[DFT (r2SCAN)] Mn-Cu-Au compound Mn4CuAu (P4/mmm): maximum local magnetic moment = 3.90 Bohr magnetons, spontaneous magnetization = 0.00 T, magnitude of the spin polarisation of the Fermi-level density of states = 0.0 %, energy gain of the FM state over the most stable alternative spin configuration = -355 meV per magnetic atom
[r2SCAN+U] CsW2O6 (cesium tungsten oxide) (Imma): maximum local magnetic moment = 0.40 Bohr magnetons, spontaneous magnetization = 0.08 T, energy gain of the FM state over the most stable alternative spin configuration = 3 meV per magnetic atom
[r2SCAN+U+rVV10] BaY2NiO5 (barium yttrium nickel oxide) (Immm): maximum local magnetic moment = 1.60 Bohr magnetons, spontaneous magnetization = 0.00 T, energy gain of the FM state over the most stable alternative spin configuration = -59 meV per magnetic atom
[DFT (r2SCAN)] La-Gd-Ni compound La2GdNi6 (P-3m1): maximum local magnetic moment = 7.09 Bohr magnetons, spontaneous magnetization = 0.58 T, magnitude of the spin polarisation of the Fermi-level density of states = 1 %, energy gain of the FM state over the most stable alternative spin configuration = 0.0 meV per magnetic atom
[r2SCAN+rVV10] Ni(NH3)2Cl2 (Cm): maximum local magnetic moment = 1.51 Bohr magnetons, spontaneous magnetization = 0.00 T, energy gain of the FM state over the most stable alternative spin configuration = -80 meV per magnetic atom
[DFT (r2SCAN)] Cr3TeBr7 (P3m1) (remark: the magnetic order is undecided): maximum local magnetic moment = 2.97 Bohr magnetons, spontaneous magnetization = 0.34 T, energy gain of the FM state over the most stable alternative spin configuration = 0.0 meV per magnetic atom
[DFT (r2SCAN)] Li2CrHO2 (Immm): maximum local magnetic moment = 2.25 Bohr magnetons, spontaneous magnetization = 0.00 T, energy gain of the FM state over the most stable alternative spin configuration = -51 meV per magnetic atom
[r2SCAN+U] CoPa2O6 (cobalt protactinium oxide) (I4_1/acd): maximum local magnetic moment = 2.57 Bohr magnetons, spontaneous magnetization = 0.00 T, energy gain of the FM state over the most stable alternative spin configuration = -1 meV per magnetic atom
[DFT (r2SCAN)] dhcp FeH: maximum local magnetic moment = 2.53 Bohr magnetons, spontaneous magnetization = 2.20 T, magnitude of the spin polarisation of the Fermi-level density of states = 66 %, energy gain of the FM state over the most stable alternative spin configuration = 37 meV per magnetic atom [lab value: FeH (ε' (double hcp), P63/mmc): saturation moment per atom 1.1 μB (0 K, approximate, x about 1)]
[DFT (r2SCAN)] NaFeAs (P4/nmm): maximum local magnetic moment = 2.96 Bohr magnetons, spontaneous magnetization = 0.00 T, energy gain of the FM state over the most stable alternative spin configuration = -271.8 meV per magnetic atom [lab value: ordered moment 0.1 μB (for Fe, roughly, in the orthorhombic phase that forms on cooling)]
[DFT (r2SCAN)] Sr2Cu2MnO2Se2 (I4/mmm): maximum local magnetic moment = 3.92 Bohr magnetons, spontaneous magnetization = 0.00 T, energy gain of the FM state over the most stable alternative spin configuration = -40 meV per magnetic atom
[r2SCAN+U] BaFe2O4 (barium iron oxide) (P2_1): maximum local magnetic moment = 3.67 Bohr magnetons, spontaneous magnetization = 0.00 T, energy gain of the FM state over the most stable alternative spin configuration = -306 meV per magnetic atom [lab value: BaFe2O4 (gamma, stuffed tridymite, orthorhombic Cmc2_1, Cmc21): ordered moment 3.74 μB (for Fe, 300 K, neutron powder diffraction)]
[DFT (r2SCAN)] BaCuF4 (Cmc21): maximum local magnetic moment = 0.74 Bohr magnetons, spontaneous magnetization = 0.00 T, energy gain of the FM state over the most stable alternative spin configuration = -32 meV per magnetic atom
[DFT (r2SCAN)] Mn3Zn3GeAs2 (Amm2): maximum local magnetic moment = 4.13 Bohr magnetons, spontaneous magnetization = 0.27 T, magnitude of the spin polarisation of the Fermi-level density of states = 31 %, energy gain of the FM state over the most stable alternative spin configuration = -55 meV per magnetic atom
[DFT (PBEsol)] VCrIr6 (Fm-3m): maximum local magnetic moment = 1.57 Bohr magnetons, spontaneous magnetization = 0.15 T, magnitude of the spin polarisation of the Fermi-level density of states = 37 %, energy gain of the FM state over the most stable alternative spin configuration = 89 meV per magnetic atom
[DFT (PBE)] B2 CeMg (Pm-3m): maximum local magnetic moment = 0.97 Bohr magnetons, spontaneous magnetization = 0.00 T, magnitude of the spin polarisation of the Fermi-level density of states = 0.0 %, energy gain of the FM state over the most stable alternative spin configuration = -43 meV per magnetic atom [lab value: ordered moment 1.85 μB (CsCl type, for Ce, 4.2 K)]
[DFT (r2SCAN)] NdMn6GaSn5 (P-6m2) (remark: 4f moments left out): maximum local magnetic moment = 3.78 Bohr magnetons, spontaneous magnetization = 0.00 T, magnitude of the spin polarisation of the Fermi-level density of states = 0.0 %, energy gain of the FM state over the most stable alternative spin configuration = -10 meV per magnetic atom
[DFT (r2SCAN)] Ba-Mn-Sn-Bi compound BaMn2SnBi (P4/nmm): maximum local magnetic moment = 4.26 Bohr magnetons, spontaneous magnetization = 0.00 T, magnitude of the spin polarisation of the Fermi-level density of states = 0.0 %, energy gain of the FM state over the most stable alternative spin configuration = -107.2 meV per magnetic atom
[DFT (r2SCAN)] SrCrO2 (strontium chromium oxide) (Cmcm): maximum local magnetic moment = 2.76 Bohr magnetons, spontaneous magnetization = 0.00 T, energy gain of the FM state over the most stable alternative spin configuration = -247 meV per magnetic atom
[r2SCAN+U] NiCoF5 (nickel cobalt fluoride) (Cc): maximum local magnetic moment = 3.05 Bohr magnetons, spontaneous magnetization = 0.00 T, energy gain of the FM state over the most stable alternative spin configuration = -65 meV per magnetic atom
[r2SCAN+rVV10] Cs9Bi2Mn2Cl7 (cesium bismuth manganese chloride) (I4/mmm): maximum local magnetic moment = 4.39 Bohr magnetons, spontaneous magnetization = 0.00 T, energy gain of the FM state over the most stable alternative spin configuration = -196 meV per magnetic atom
[r2SCAN+U] Ca4Mn3O8 (calcium manganese oxide) (F222) (remark: the magnetic order is undecided): maximum local magnetic moment = 4.25 Bohr magnetons, spontaneous magnetization = 0.19 T, energy gain of the FM state over the most stable alternative spin configuration = -8 meV per magnetic atom
[DFT (PBE)] Gd-Pd-Bi compound Gd5Pd2Bi (I4/mcm): maximum local magnetic moment = 7.05 Bohr magnetons, spontaneous magnetization = 0.40 T, magnitude of the spin polarisation of the Fermi-level density of states = 2 %, energy gain of the FM state over the most stable alternative spin configuration = -1 meV per magnetic atom
[r2SCAN+U] Ra2CoPdO4 (radium cobalt palladium oxide) (I4/mmm): maximum local magnetic moment = 2.43 Bohr magnetons, spontaneous magnetization = 0.00 T, energy gain of the FM state over the most stable alternative spin configuration = -33 meV per magnetic atom